Ba₂VO(PO₄)₂ in C2/c; r2SCAN+U; bulk elastic modulus: 57 GPa
K₂MoO₂S₂ in C2/c; r2SCAN+rVV10; bulk elastic modulus: 22 GPa
Bi4As3 in R-3m; r2SCAN+rVV10; bulk elastic modulus: 50 GPa
Ba2Pd6ZnSi in R-3m; DFT (r2SCAN); bulk elastic modulus: 88 GPa
MnB₄ in Immm; DFT (r2SCAN); bulk elastic modulus: 285 GPa [measured: MnB4 (monoclinic, Peierls-distorted, P21/c): bulk modulus 254 GPa (synchrotron powder X-ray diffraction in diamond anvil cell)]
Sr4Al6O12S in I-43m; DFT (r2SCAN); bulk elastic modulus: 89 GPa
orthorhombic ZnSiN₂; DFT (r2SCAN); bulk elastic modulus: 214 GPa
Ag₃(PF₆)Br₂ in C2/m; DFT (r2SCAN); bulk elastic modulus: 23 GPa
Sr₂Au₂Zn₃ in C2/m; DFT (r2SCAN); bulk elastic modulus: 55 GPa
Hf₂Zr₃Ni₂ in C2/m; DFT (r2SCAN); bulk elastic modulus: 117 GPa
C₂H₁₀N₂O₈P₂Zn₂ in C2/c; r2SCAN+rVV10; bulk elastic modulus: 38 GPa
Re₂P in Pnma; DFT (r2SCAN); bulk elastic modulus: 316 GPa [measured: bulk modulus 304 GPa (powder)]
BaIrZn₂ in Cmcm; DFT (r2SCAN); bulk elastic modulus: 54 GPa
Sc4AsTe3 in I4/mmm; DFT (r2SCAN); bulk elastic modulus: 69 GPa
C₁₃H₉BF₂N₂O in Cc; r2SCAN+rVV10; bulk elastic modulus: 10 GPa
Ta₂Fe₃Ir in P6₃/mmc; DFT (r2SCAN); bulk elastic modulus: 210 GPa